Relaxed structures from a DFT study of Mg on C's site in Si2CN4 (Aea2)

They can include metastable forms and reference structures, such as a clean host or a free molecule. Learned potentials proposed many of the starting structures, and made any amorphous part.

A periodic cell (C11MgN48Si24, charge -2), relaxed in r2SCAN with forces of up to 0.21 eV/Å left:
84
Lattice="10.9346 0 0 5.4673 -6.963 -7.2743 5.4673 6.963 -7.2743" pbc="T T T"
C 16.335 0.022 -14.32
Mg 10.729 -0.42 -13.292
N 19.641 -1.081 -12.244
N 13.997 -1.038 -11.98
C 19.186 0.031 -12.002
C 13.723 0.13 -11.868
N 18.828 1.156 -11.763
N 13.455 1.296 -11.689
Si 7.641 -4.074 -9.704
Si 13.099 -4.097 -9.747
Si 10.357 -2.838 -9.674
Si 15.865 -2.837 -9.674
Si 16.936 2.826 -9.718
Si 11.437 2.893 -9.743
Si 8.702 4.186 -9.726
C 10.889 0.039 -9.573
N 11.047 1.238 -9.601
N 16.501 1.197 -9.603
Si 14.221 4.186 -9.633
N 10.724 -1.16 -9.536
C 16.362 0.002 -9.524
N 16.213 -1.19 -9.416
N 14.338 -3.191 -8.954
N 7.54 3.136 -9.009
N 12.951 3.206 -8.957
N 10.217 3.829 -8.958
N 17.079 -3.788 -8.931
N 11.618 -3.739 -8.914
N 8.852 -3.136 -8.892
N 15.739 3.77 -8.903
Si 7.74 2.638 -7.355
Si 11.46 -4.125 -7.253
Si 14.204 -2.849 -7.273
N 8.638 1.179 -7.315
Si 13.05 2.759 -7.299
Si 10.34 4.16 -7.281
Si 5.907 -4.282 -7.21
Si 8.699 -2.816 -7.221
Si 16.002 3.718 -7.174
C 13.441 -0.087 -7.115
C 8.479 -0.006 -7.126
N 13.215 1.095 -7.144
N 11.012 -5.744 -7.022
N 13.608 -1.275 -7.043
N 10.723 5.788 -7.008
N 5.405 -5.761 -6.887
N 8.356 -1.185 -6.893
N 6.173 2.405 -6.735
N 15.738 -2.998 -6.553
N 12.998 -3.857 -6.52
N 7.499 -3.771 -6.5
N 10.254 -3.14 -6.5
N 11.576 3.223 -6.527
N 14.358 3.531 -6.533
N 8.824 3.782 -6.55
N 5.779 4.693 -6.014
Si 6.012 3.079 -5.013
Si 4.922 -2.636 -4.884
Si 14.264 4.12 -4.912
Si 8.706 4.246 -4.892
Si 13.136 -4.129 -4.837
Si 7.637 -4.048 -4.829
Si 10.397 -2.747 -4.832
Si 11.445 2.92 -4.837
N 10.771 -1.11 -4.602
C 10.969 0.081 -4.601
N 5.131 -1.011 -4.525
C 5.466 0.173 -4.512
N 11.18 1.267 -4.55
N 5.787 1.325 -4.416
N 11.625 -3.713 -4.104
N 6.147 -3.599 -4.096
N 3.422 -3.151 -4.124
N 8.891 -3.094 -4.059
N 7.479 3.368 -4.105
N 12.923 3.391 -4.088
N 10.199 3.837 -4.103
N 4.661 3.628 -3.98
N 2.642 1.247 -2.364
C 2.721 0.047 -2.279
N 7.993 1.214 -2.308
N 2.811 -1.158 -2.164
C 8.214 0.038 -2.184
N 8.419 -1.146 -2.02

A periodic cell (C11MgN48Si24), relaxed in r2SCAN with forces of up to 0.27 eV/Å left:
84
Lattice="10.9346 0 0 5.4673 -6.963 -7.2743 5.4673 6.963 -7.2743" pbc="T T T"
C 16.465 -0.051 -14.3
N 19.133 1.169 -12.226
N 13.793 -1.307 -11.879
C 13.65 -0.11 -11.855
C 19.205 -0.002 -11.852
N 13.511 1.085 -11.758
N 19.287 -1.162 -11.572
Si 14.254 4.174 -9.755
Si 7.69 -4.195 -9.697
Si 13.17 -4.149 -9.667
Si 15.945 -2.851 -9.676
Si 10.409 -2.818 -9.655
Si 11.542 2.812 -9.668
Si 16.913 2.867 -9.652
Si 8.769 4.105 -9.684
C 16.404 0.016 -9.451
N 16.338 -1.196 -9.448
C 11.015 -0.014 -9.383
N 11.242 1.171 -9.369
N 16.47 1.229 -9.414
N 10.791 -1.2 -9.331
N 17.098 -3.917 -8.952
N 14.379 -3.132 -8.958
N 15.773 3.999 -8.953
N 11.634 -3.824 -8.948
N 8.885 -3.199 -8.937
N 7.539 3.132 -8.945
N 13.052 3.259 -8.931
N 10.287 3.746 -8.934
Si 5.957 -4.596 -7.292
Si 11.488 -4.173 -7.277
Si 8.662 -2.906 -7.253
Si 14.289 -2.765 -7.275
Si 7.617 2.814 -7.251
Si 13.273 2.93 -7.251
Si 10.43 4.078 -7.254
Si 15.918 4.695 -7.261
N 5.447 -6.145 -7.073
N 15.783 6.401 -7.056
Mg 14.379 -6.032 -7.018
N 11.377 -5.857 -6.999
N 13.992 -1.116 -6.983
C 8.049 -0.067 -6.996
C 13.855 0.092 -7.017
N 7.793 1.121 -6.995
N 13.727 1.295 -6.999
N 10.686 5.751 -6.996
N 8.289 -1.258 -6.948
N 13.028 -3.76 -6.555
N 7.511 -4.003 -6.546
N 15.74 -3.36 -6.535
N 10.232 -3.268 -6.536
N 11.71 3.184 -6.52
N 6.177 3.464 -6.517
N 8.944 3.646 -6.504
N 14.393 4.043 -6.513
Si 7.687 -4.267 -4.857
Si 13.18 -4.12 -4.857
Si 5.006 -2.874 -4.889
Si 10.424 -2.881 -4.87
Si 11.525 2.783 -4.851
Si 5.99 2.867 -4.9
C 5.452 0.003 -4.767
N 5.551 1.212 -4.782
Si 8.764 4.044 -4.835
Si 14.239 4.191 -4.803
N 5.344 -1.205 -4.714
N 10.791 -1.244 -4.664
C 10.984 -0.052 -4.674
N 11.173 1.139 -4.638
N 6.206 -3.814 -4.074
N 11.665 -3.827 -4.096
N 8.926 -3.273 -4.123
N 3.478 -3.211 -4.09
N 7.542 3.051 -4.085
N 13.033 3.164 -4.105
N 10.291 3.733 -4.087
N 4.816 3.819 -4.063
N 8.267 -1.134 -2.499
C 2.795 -0.042 -2.199
C 8.219 0.024 -2.219
N 2.694 1.158 -2.211
N 2.919 -1.241 -2.138
N 8.167 1.201 -1.827

A periodic cell (C11MgN48Si24, charge +2), relaxed in r2SCAN with forces of up to 0.16 eV/Å left:
84
Lattice="10.9346 0 0 5.4673 -6.963 -7.2743 5.4673 6.963 -7.2743" pbc="T T T"
C 16.352 0.098 -14.274
C 19.111 0.021 -11.877
N 19.03 1.221 -11.939
N 13.871 -1.204 -11.823
N 19.181 -1.18 -11.761
C 13.689 -0.014 -11.786
N 13.508 1.178 -11.684
Si 7.711 -4.156 -9.692
Si 13.09 -4.08 -9.666
Si 15.904 -2.883 -9.672
Si 10.372 -2.708 -9.66
Si 16.953 2.723 -9.674
Si 8.691 4.128 -9.685
Si 14.234 4.227 -9.693
Si 11.465 2.912 -9.65
N 16.367 -1.268 -9.4
N 10.656 -1.064 -9.394
C 16.401 -0.061 -9.412
C 10.898 0.117 -9.366
N 16.427 1.154 -9.367
N 11.13 1.301 -9.271
N 15.833 3.921 -8.955
N 17.088 -3.958 -8.941
N 11.606 -3.662 -8.915
N 8.864 -3.156 -8.908
N 14.375 -3.196 -8.93
N 7.541 3.074 -8.929
N 12.997 3.348 -8.922
N 10.235 3.929 -8.942
Si 14.232 -2.779 -7.261
Si 13.172 2.907 -7.264
Si 6.002 -4.298 -7.248
Si 11.455 -4.052 -7.249
Si 8.678 -2.829 -7.223
Si 7.679 2.791 -7.228
Si 10.392 4.235 -7.246
Si 15.904 4.23 -7.214
C 13.787 0.083 -7.072
N 13.57 1.275 -7.051
N 11.078 -5.675 -6.988
N 14.016 -1.107 -7.045
N 10.678 5.871 -6.962
N 8.178 -1.246 -6.905
C 8.059 -0.043 -6.935
N 7.919 1.156 -6.891
N 5.316 6.106 -6.86
N 7.526 -3.931 -6.496
N 12.964 -3.671 -6.502
N 15.72 -3.301 -6.503
N 10.235 -3.081 -6.492
N 6.183 3.295 -6.479
N 11.654 3.279 -6.529
N 8.904 3.765 -6.501
N 14.384 3.907 -6.506
Si 13.15 -4.123 -4.853
Si 11.489 2.854 -4.882
Si 7.674 -4.186 -4.786
Si 4.951 -2.818 -4.84
Si 10.415 -2.828 -4.816
N 11.133 1.161 -4.812
Si 5.971 2.86 -4.808
Si 8.74 4.129 -4.822
Si 14.193 4.204 -4.804
N 5.307 -1.17 -4.678
C 5.423 0.034 -4.682
C 10.996 -0.013 -4.663
N 5.525 1.238 -4.636
N 10.895 -1.204 -4.332
N 6.164 -3.76 -4.059
N 11.625 -3.821 -4.069
N 3.423 -3.15 -4.083
N 8.889 -3.145 -4.076
N 12.999 3.145 -4.096
N 7.505 3.174 -4.073
N 10.252 3.721 -4.07
N 4.776 3.864 -4.06
N 2.445 -1.258 -2.175
N 8.824 -1.024 -2.178
Mg 11.138 -1.035 -2.2
C 2.669 -0.037 -2.21
C 8.287 0.087 -2.167
N 2.724 1.156 -2.196
N 7.864 1.2 -2.098
N 11.074 0.037 -0.367

A periodic cell (C11MgN48Si24, charge +4), relaxed in r2SCAN with forces of up to 0.29 eV/Å left:
84
Lattice="10.9346 0 0 5.4673 -6.963 -7.2743 5.4673 6.963 -7.2743" pbc="T T T"
C 16.343 0.052 -14.32
N 13.585 -1.161 -12.233
N 19.273 -1.122 -12.028
C 13.558 0.035 -11.912
C 19.162 0.077 -11.949
N 19.067 1.275 -11.841
N 13.497 1.214 -11.746
Si 16.946 2.755 -9.764
Si 7.662 -4.134 -9.749
Si 13.136 -4.14 -9.68
Si 10.394 -2.786 -9.684
Si 15.836 -2.79 -9.725
Si 11.429 2.823 -9.695
Si 8.677 4.136 -9.684
Si 14.181 4.19 -9.691
C 16.425 -0.036 -9.451
N 16.51 1.162 -9.477
N 10.669 -1.161 -9.355
N 16.336 -1.235 -9.352
C 10.865 0.03 -9.394
N 11.055 1.221 -9.368
N 11.619 -3.766 -8.951
N 17.066 -3.811 -8.96
N 14.345 -3.135 -8.955
N 7.508 3.089 -8.959
N 12.942 3.234 -8.961
N 15.712 3.708 -8.97
N 10.219 3.844 -8.972
N 8.892 -3.265 -8.943
Si 11.514 -4.108 -7.277
Si 6.098 -3.681 -7.304
Si 8.788 -2.852 -7.283
Si 14.175 -2.746 -7.29
Si 7.68 2.706 -7.296
Si 13.039 2.827 -7.298
Si 15.75 3.643 -7.323
Si 10.388 4.18 -7.308
N 5.735 -6.705 -7.164
N 16.134 6.247 -7.11
N 11.273 -5.792 -6.994
N 8.267 -1.27 -7.02
N 13.888 -1.129 -6.996
C 8.184 -0.069 -7.003
C 13.626 0.043 -7.028
N 13.381 1.222 -6.996
Mg 8.244 5.86 -7.048
N 10.346 5.895 -7.039
N 8.071 1.132 -6.919
N 8.813 3.834 -6.576
N 7.552 -3.86 -6.507
N 13.007 -3.733 -6.527
N 10.26 -3.213 -6.509
N 15.697 -3.146 -6.488
N 6.175 3.165 -6.501
N 11.587 3.299 -6.515
N 14.311 3.745 -6.521
Si 13.148 -4.088 -4.854
Si 11.43 2.874 -4.853
Si 7.653 -4.093 -4.784
Si 10.411 -2.764 -4.846
Si 4.924 -2.75 -4.784
Si 5.96 2.833 -4.785
Si 8.674 4.135 -4.845
Si 14.182 4.21 -4.848
N 10.78 -1.137 -4.624
C 5.459 0.038 -4.578
C 10.902 0.063 -4.646
N 5.501 1.242 -4.559
N 11.023 1.265 -4.608
N 5.412 -1.166 -4.545
N 6.113 -3.794 -4.102
N 11.622 -3.755 -4.12
N 3.38 -3.052 -4.091
N 8.882 -3.125 -4.096
N 7.489 3.188 -4.084
N 12.943 3.258 -4.109
N 4.766 3.864 -4.101
N 10.203 3.875 -4.13
N 2.492 1.136 -2.366
C 2.603 -0.036 -2.206
C 8.27 0.028 -2.138
N 8.055 1.211 -2.145
N 8.519 -1.151 -2.042
N 2.671 -1.231 -1.855

A periodic cell (C11MgN48Si24, charge -1, atomic moments summing to 0.7 μB), relaxed in r2SCAN with forces of up to 0.16 eV/Å left:
84
Lattice="10.9346 0 0 5.4673 -6.963 -7.2743 5.4673 6.963 -7.2743" pbc="T T T"
C 16.389 0.006 -14.331
Mg 10.692 -0.123 -13.085
N 19.773 -1.044 -12.031
C 13.654 0.002 -11.886
C 19.186 0.031 -11.93
N 13.231 1.137 -11.883
N 14.028 -1.141 -11.82
N 18.723 1.13 -11.815
Si 7.673 -4.118 -9.721
Si 13.174 -4.133 -9.708
Si 10.426 -2.851 -9.721
Si 15.9 -2.84 -9.71
Si 16.904 2.823 -9.716
Si 11.44 2.856 -9.723
Si 8.687 4.135 -9.71
Si 14.198 4.132 -9.709
N 10.806 -1.198 -9.546
N 16.329 -1.214 -9.508
C 10.928 0.005 -9.54
C 16.417 -0.012 -9.534
N 11.043 1.207 -9.528
N 16.512 1.19 -9.518
N 11.65 -3.783 -8.951
N 17.103 -3.8 -8.956
N 8.91 -3.174 -8.962
N 14.371 -3.142 -8.962
N 7.493 3.142 -8.962
N 12.956 3.182 -8.967
N 10.212 3.794 -8.956
N 15.693 3.758 -8.959
Si 11.475 -4.138 -7.28
Si 8.71 -2.845 -7.283
Si 14.197 -2.77 -7.285
Si 7.676 2.76 -7.285
Si 13.152 2.844 -7.291
Si 10.382 4.145 -7.284
Si 16.005 4.121 -7.266
Si 5.879 -4.168 -7.25
N 13.591 -1.191 -7.094
C 8.297 -0.021 -7.087
C 13.572 0.014 -7.082
N 8.296 1.184 -7.123
N 11.073 -5.761 -7.018
N 8.323 -1.224 -6.999
N 13.527 1.219 -7.016
N 10.775 5.773 -7.03
N 5.93 5.446 -6.862
N 15.99 -5.501 -6.808
N 7.49 -3.81 -6.561
N 15.746 -2.888 -6.557
N 6.121 2.839 -6.555
N 14.386 3.793 -6.567
N 12.997 -3.796 -6.536
N 10.247 -3.17 -6.543
N 11.623 3.193 -6.545
N 8.869 3.787 -6.534
Si 7.605 -4.143 -4.89
Si 13.094 -4.146 -4.864
Si 4.887 -2.76 -4.857
Si 10.367 -2.803 -4.865
Si 6.047 2.737 -4.851
Si 11.502 2.846 -4.865
Si 8.751 4.162 -4.864
Si 14.288 4.162 -4.907
N 10.66 -1.15 -4.618
C 10.963 0.018 -4.632
N 11.272 1.186 -4.6
N 5.07 -1.146 -4.392
C 5.452 -0.005 -4.417
N 5.83 1.137 -4.349
N 6.134 -3.695 -4.108
N 11.603 -3.738 -4.114
N 3.406 -3.257 -4.102
N 8.867 -3.233 -4.118
N 7.527 3.234 -4.102
N 12.991 3.335 -4.115
N 4.805 3.699 -4.11
N 10.249 3.746 -4.112
C 2.714 0.004 -2.29
N 2.631 1.209 -2.324
N 2.823 -1.197 -2.24
N 8.34 -1.196 -2.221
C 8.235 0.007 -2.234
N 8.105 1.206 -2.216

A periodic cell (C11MgN48Si24, charge +1, atomic moments summing to 0.6 μB), relaxed in r2SCAN with forces of up to 0.11 eV/Å left:
84
Lattice="10.9346 0 0 5.4673 -6.963 -7.2743 5.4673 6.963 -7.2743" pbc="T T T"
C 16.499 -0.061 -14.302
N 19.163 1.185 -12.214
N 13.797 -1.308 -11.884
C 13.656 -0.112 -11.856
C 19.226 0.01 -11.85
N 13.505 1.082 -11.765
N 19.318 -1.153 -11.589
Si 14.244 4.179 -9.757
Si 7.695 -4.205 -9.696
Si 13.165 -4.134 -9.674
Si 15.939 -2.843 -9.683
Si 11.542 2.805 -9.662
Si 16.923 2.853 -9.655
Si 8.771 4.105 -9.676
Si 10.406 -2.816 -9.648
N 16.363 -1.2 -9.441
C 11.012 -0.016 -9.369
C 16.404 0.014 -9.444
N 11.246 1.168 -9.354
N 16.446 1.229 -9.404
N 10.783 -1.201 -9.322
N 14.38 -3.124 -8.954
N 15.778 4.008 -8.951
N 17.084 -3.938 -8.947
N 11.632 -3.822 -8.945
N 8.878 -3.203 -8.932
N 7.544 3.117 -8.947
N 13.055 3.26 -8.927
N 10.291 3.747 -8.935
Si 5.958 -4.52 -7.298
Si 11.491 -4.184 -7.277
Si 14.283 -2.75 -7.274
Si 7.638 2.791 -7.256
Si 10.433 4.077 -7.256
Si 15.934 4.582 -7.271
N 16.301 -6.157 -7.186
Si 8.666 -2.913 -7.248
Si 13.272 2.929 -7.248
N 15.709 6.522 -7.142
N 11.462 -5.879 -7.005
Mg 14.208 -5.937 -7.044
N 14.007 -1.108 -6.971
C 8.051 -0.083 -6.984
C 13.867 0.1 -7.004
N 7.797 1.105 -6.987
N 13.74 1.303 -6.983
N 10.691 5.752 -6.996
N 8.284 -1.275 -6.93
N 13.041 -3.773 -6.559
N 7.498 -4.013 -6.541
N 15.735 -3.376 -6.524
N 10.229 -3.296 -6.532
N 11.716 3.191 -6.516
N 6.183 3.441 -6.515
N 8.948 3.64 -6.506
N 14.405 4.054 -6.509
Si 5.008 -2.867 -4.874
Si 10.427 -2.883 -4.872
Si 11.522 2.778 -4.852
Si 5.991 2.856 -4.883
Si 7.691 -4.268 -4.843
Si 13.185 -4.11 -4.848
C 5.463 0 -4.767
N 5.553 1.209 -4.774
Si 8.767 4.042 -4.84
Si 14.238 4.187 -4.789
N 5.366 -1.209 -4.725
N 10.797 -1.249 -4.671
C 10.987 -0.057 -4.681
N 11.176 1.135 -4.642
N 6.202 -3.825 -4.073
N 11.668 -3.829 -4.093
N 8.928 -3.272 -4.119
N 3.478 -3.194 -4.086
N 7.54 3.06 -4.088
N 13.029 3.166 -4.099
N 10.29 3.73 -4.085
N 4.818 3.82 -4.06
N 8.284 -1.127 -2.491
C 2.786 -0.05 -2.182
C 8.219 0.036 -2.241
N 2.682 1.15 -2.194
N 2.901 -1.249 -2.109
N 8.164 1.216 -1.862

A periodic cell (C11MgN48Si24, charge +3, atomic moments summing to 0.7 μB), relaxed in r2SCAN with forces of up to 0.17 eV/Å left:
84
Lattice="10.9346 0 0 5.4673 -6.963 -7.2743 5.4673 6.963 -7.2743" pbc="T T T"
C 16.318 0.066 -14.327
N 13.669 -1.169 -12.147
N 19.274 -1.124 -11.912
C 13.597 0.027 -11.873
C 19.153 0.076 -11.918
N 19.038 1.276 -11.875
N 13.5 1.21 -11.736
Si 7.664 -4.137 -9.752
Si 13.135 -4.129 -9.687
Si 10.39 -2.796 -9.695
Si 15.837 -2.765 -9.724
Si 11.444 2.814 -9.681
Si 16.899 2.809 -9.725
Si 8.692 4.128 -9.685
Si 14.166 4.194 -9.699
C 16.399 0.004 -9.458
N 16.452 1.206 -9.46
N 10.67 -1.173 -9.351
N 16.344 -1.203 -9.391
C 10.868 0.017 -9.398
N 11.058 1.208 -9.381
N 11.616 -3.766 -8.953
N 17.064 -3.799 -8.961
N 14.335 -3.098 -8.962
N 7.494 3.113 -8.961
N 12.962 3.199 -8.953
N 10.229 3.829 -8.961
N 15.699 3.809 -8.966
N 8.885 -3.251 -8.943
Si 11.504 -4.095 -7.277
Si 6.079 -3.714 -7.303
Si 8.767 -2.842 -7.283
Si 14.176 -2.728 -7.289
Si 7.634 2.734 -7.292
Si 13.093 2.857 -7.275
Si 15.814 4.051 -7.296
Si 10.377 4.189 -7.3
N 16.102 5.897 -7.138
N 6.146 6.547 -7.06
N 11.253 -5.778 -7.003
N 8.244 -1.262 -7.017
N 13.965 -1.098 -6.99
C 8.146 -0.058 -7.013
C 13.659 0.069 -6.998
Mg 8.158 5.881 -7.028
N 10.317 5.913 -7.047
N 8.026 1.142 -6.947
N 13.359 1.234 -6.939
N 8.808 3.833 -6.573
N 7.535 -3.858 -6.509
N 12.988 -3.695 -6.522
N 10.246 -3.198 -6.517
N 15.693 -3.166 -6.494
N 6.151 3.216 -6.519
N 11.6 3.318 -6.524
N 14.33 3.806 -6.524
Si 13.13 -4.083 -4.85
Si 11.435 2.876 -4.868
Si 14.175 4.215 -4.852
Si 7.649 -4.11 -4.785
Si 4.924 -2.766 -4.792
Si 10.397 -2.767 -4.848
Si 5.955 2.844 -4.831
Si 8.685 4.123 -4.843
C 10.891 0.065 -4.669
N 5.389 -1.171 -4.602
N 10.76 -1.135 -4.643
C 5.467 0.033 -4.624
N 5.544 1.234 -4.591
N 11.02 1.265 -4.639
N 6.116 -3.792 -4.089
N 11.608 -3.748 -4.105
N 3.385 -3.072 -4.09
N 8.87 -3.127 -4.104
N 7.484 3.186 -4.093
N 12.945 3.244 -4.114
N 4.761 3.852 -4.105
N 10.209 3.857 -4.121
N 2.5 1.142 -2.364
C 2.637 -0.033 -2.226
C 8.218 0.04 -2.156
N 8.336 -1.16 -2.116
N 8.102 1.24 -2.122
N 2.746 -1.222 -1.901

A periodic cell (C11MgN48Si24, charge +4), relaxed in r2SCAN with forces of up to 0.15 eV/Å left:
84
Lattice="10.9346 0 0 5.4673 -6.963 -7.2743 5.4673 6.963 -7.2743" pbc="T T T"
N 11.538 -0.215 -14.314
C 16.315 0.063 -14.319
N 21.434 0.18 -14.303
N 13.631 -1.173 -12.18
N 19.278 -1.127 -11.993
C 13.593 0.024 -11.877
C 19.169 0.072 -11.926
N 19.073 1.271 -11.825
N 13.513 1.205 -11.724
Si 7.682 -4.143 -9.737
Si 13.152 -4.131 -9.664
Si 10.407 -2.785 -9.676
Si 15.853 -2.786 -9.711
Si 11.445 2.824 -9.68
Si 16.96 2.753 -9.75
Si 8.698 4.127 -9.679
Si 14.193 4.201 -9.679
N 16.368 -1.232 -9.361
C 10.879 0.03 -9.375
C 16.439 -0.03 -9.437
N 16.506 1.171 -9.433
N 10.658 -1.157 -9.337
N 11.093 1.217 -9.348
N 7.526 3.08 -8.952
N 15.726 3.712 -8.951
N 10.234 3.839 -8.954
N 11.635 -3.754 -8.938
N 17.084 -3.806 -8.942
N 8.909 -3.271 -8.929
N 14.357 -3.114 -8.946
N 12.956 3.245 -8.946
Si 11.527 -4.105 -7.266
Si 6.11 -3.637 -7.289
Si 8.796 -2.863 -7.269
Si 14.184 -2.731 -7.279
Si 7.699 2.687 -7.291
Si 13.05 2.85 -7.284
Si 15.759 3.563 -7.31
Si 10.378 4.198 -7.293
N 11.261 -5.786 -6.996
N 8.234 -1.292 -7.016
N 13.883 -1.114 -6.984
C 8.183 -0.087 -7.001
C 13.644 0.064 -7.018
N 13.43 1.251 -6.989
Mg 8.158 5.845 -7.029
N 10.303 5.914 -7.037
N 8.102 1.116 -6.92
N 8.809 3.828 -6.561
N 7.555 -3.87 -6.495
N 13.021 -3.729 -6.516
N 10.274 -3.204 -6.503
N 15.715 -3.11 -6.481
N 6.184 3.125 -6.487
N 11.595 3.317 -6.51
N 14.335 3.763 -6.508
Si 7.668 -4.105 -4.768
Si 13.159 -4.094 -4.845
Si 4.94 -2.753 -4.77
Si 10.419 -2.766 -4.838
Si 5.979 2.822 -4.76
Si 11.449 2.874 -4.849
Si 8.699 4.128 -4.829
Si 14.197 4.213 -4.829
N 10.796 -1.14 -4.619
C 10.923 0.06 -4.649
N 11.052 1.261 -4.62
N 5.417 -1.17 -4.523
C 5.471 0.034 -4.549
N 5.517 1.238 -4.516
N 6.128 -3.799 -4.088
N 11.631 -3.76 -4.106
N 3.396 -3.065 -4.084
N 8.89 -3.122 -4.082
N 7.51 3.184 -4.073
N 12.963 3.245 -4.099
N 4.788 3.871 -4.095
N 10.224 3.861 -4.111
N 2.493 1.125 -2.351
C 2.615 -0.049 -2.206
C 8.292 0.042 -2.124
N 8.084 1.226 -2.119
N 8.533 -1.14 -2.042
N 2.691 -1.243 -1.868

A periodic cell (C11MgN48Si24, charge +3, atomic moments summing to 0.7 μB), relaxed in r2SCAN with forces of up to 0.32 eV/Å left:
84
Lattice="10.9346 0 0 5.4673 -6.963 -7.2743 5.4673 6.963 -7.2743" pbc="T T T"
C 16.347 0.098 -14.286
C 19.107 -0.001 -11.891
N 19.04 1.203 -11.9
N 13.87 -1.18 -11.802
N 19.168 -1.205 -11.829
C 13.694 0.012 -11.821
N 13.521 1.207 -11.779
Si 7.738 -4.144 -9.697
Si 13.113 -4.089 -9.677
Si 15.867 -2.833 -9.715
Si 10.41 -2.706 -9.688
Si 16.95 2.712 -9.69
Si 11.448 2.918 -9.665
Si 8.676 4.123 -9.678
Si 14.221 4.226 -9.691
N 16.353 -1.251 -9.397
N 10.674 -1.066 -9.407
C 16.382 -0.045 -9.417
C 10.899 0.12 -9.392
N 16.404 1.164 -9.363
N 11.116 1.307 -9.306
N 10.222 3.933 -8.95
N 15.815 3.879 -8.957
N 17.112 -3.835 -8.942
N 11.63 -3.671 -8.932
N 8.906 -3.156 -8.926
N 14.379 -3.184 -8.933
N 7.523 3.071 -8.928
N 12.971 3.357 -8.931
N 16.576 6.695 -7.546
Si 11.484 -4.071 -7.268
Si 6.107 -3.716 -7.281
Si 8.78 -2.782 -7.252
Si 14.184 -2.759 -7.277
Si 13.112 2.888 -7.28
Si 10.373 4.247 -7.256
Si 7.7 2.783 -7.232
Si 15.868 4.02 -7.217
C 13.695 0.07 -7.1
N 13.478 1.255 -7.1
N 11.077 -5.676 -7.002
N 8.222 -1.231 -6.95
N 13.918 -1.117 -7.048
C 8.153 -0.023 -6.967
N 10.667 5.875 -6.966
N 8.062 1.174 -6.906
N 5.331 5.812 -6.828
N 7.564 -3.817 -6.494
N 12.991 -3.721 -6.506
N 15.714 -3.154 -6.488
N 10.288 -3.075 -6.503
N 6.17 3.15 -6.486
N 11.616 3.273 -6.535
N 8.873 3.816 -6.513
N 14.358 3.811 -6.507
Si 11.472 2.853 -4.89
Si 7.681 -4.147 -4.78
Si 13.16 -4.148 -4.85
Si 4.931 -2.778 -4.782
Si 10.433 -2.828 -4.825
N 11.105 1.165 -4.799
Si 5.979 2.839 -4.789
Si 8.721 4.154 -4.833
Si 14.18 4.173 -4.822
C 10.995 -0.013 -4.665
N 5.297 -1.157 -4.569
C 5.419 0.043 -4.571
N 5.53 1.242 -4.507
N 10.919 -1.21 -4.349
N 6.158 -3.752 -4.076
N 11.63 -3.828 -4.076
N 3.409 -3.151 -4.077
N 8.899 -3.12 -4.08
N 12.984 3.135 -4.092
N 7.508 3.182 -4.077
N 10.243 3.742 -4.091
N 4.779 3.874 -4.087
N 2.437 -1.259 -2.183
Mg 11.165 -1.13 -2.246
N 8.881 -1.027 -2.173
C 2.64 -0.035 -2.199
C 8.333 0.082 -2.176
N 2.655 1.159 -2.162
N 7.904 1.192 -2.122

A periodic cell (C11MgN48Si24, charge +2), relaxed in r2SCAN with forces of up to 0.21 eV/Å left:
84
Lattice="10.9346 0 0 5.4673 -6.963 -7.2743 5.4673 6.963 -7.2743" pbc="T T T"
N 11.563 -0.067 -14.384
C 16.289 0.076 -14.308
N 13.637 -1.209 -12.139
C 19.165 0.096 -11.892
N 19.049 1.295 -11.9
N 19.286 -1.104 -11.827
C 13.575 -0.017 -11.833
N 13.474 1.16 -11.656
Si 7.65 -4.144 -9.748
Si 13.133 -4.126 -9.668
Si 10.375 -2.793 -9.674
Si 15.884 -2.812 -9.68
Si 11.456 2.826 -9.668
Si 16.895 2.821 -9.71
Si 8.706 4.135 -9.688
Si 14.175 4.195 -9.714
C 16.404 0.002 -9.455
N 10.706 -1.168 -9.356
N 16.369 -1.208 -9.427
C 10.875 0.028 -9.38
N 16.431 1.213 -9.435
N 11.038 1.224 -9.343
N 17.062 -3.897 -8.955
N 14.343 -3.101 -8.959
N 7.508 3.108 -8.964
N 10.244 3.851 -8.954
N 15.72 3.882 -8.964
N 11.605 -3.766 -8.945
N 8.86 -3.237 -8.937
N 12.986 3.199 -8.947
Si 5.973 -4.311 -7.27
Si 11.489 -4.08 -7.266
Si 8.681 -2.888 -7.259
Si 14.23 -2.75 -7.274
Si 7.624 2.742 -7.288
Si 13.153 2.89 -7.266
Si 10.382 4.2 -7.286
Si 15.862 4.254 -7.3
N 16.067 6.165 -7.207
N 11.24 -5.772 -6.992
N 8.226 -1.275 -6.977
N 14.038 -1.09 -6.99
C 8.069 -0.079 -6.994
C 13.756 0.087 -6.99
N 7.897 1.122 -6.951
Mg 8.033 5.895 -7.005
N 10.282 5.924 -7.021
N 13.486 1.266 -6.932
N 8.828 3.802 -6.559
N 7.514 -3.969 -6.515
N 12.97 -3.656 -6.517
N 15.713 -3.29 -6.517
N 10.212 -3.201 -6.523
N 6.172 3.337 -6.516
N 11.633 3.331 -6.528
N 14.363 3.913 -6.533
Si 13.136 -4.058 -4.851
Si 4.954 -2.806 -4.856
Si 10.384 -2.782 -4.858
Si 11.452 2.878 -4.872
Si 7.65 -4.16 -4.8
Si 5.95 2.859 -4.849
Si 8.697 4.095 -4.828
Si 14.188 4.242 -4.841
N 5.4 -1.182 -4.693
C 5.461 0.025 -4.728
C 10.901 0.053 -4.693
N 5.516 1.234 -4.722
N 11.058 1.251 -4.694
N 10.741 -1.143 -4.642
N 6.133 -3.799 -4.077
N 11.61 -3.745 -4.1
N 8.872 -3.171 -4.108
N 3.408 -3.062 -4.095
N 7.486 3.153 -4.085
N 12.961 3.246 -4.121
N 10.221 3.833 -4.101
N 4.763 3.851 -4.087
N 2.582 1.138 -2.386
N 8.277 -1.159 -2.215
C 2.666 -0.037 -2.219
C 8.191 0.042 -2.17
N 8.093 1.241 -2.065
N 2.722 -1.231 -1.883
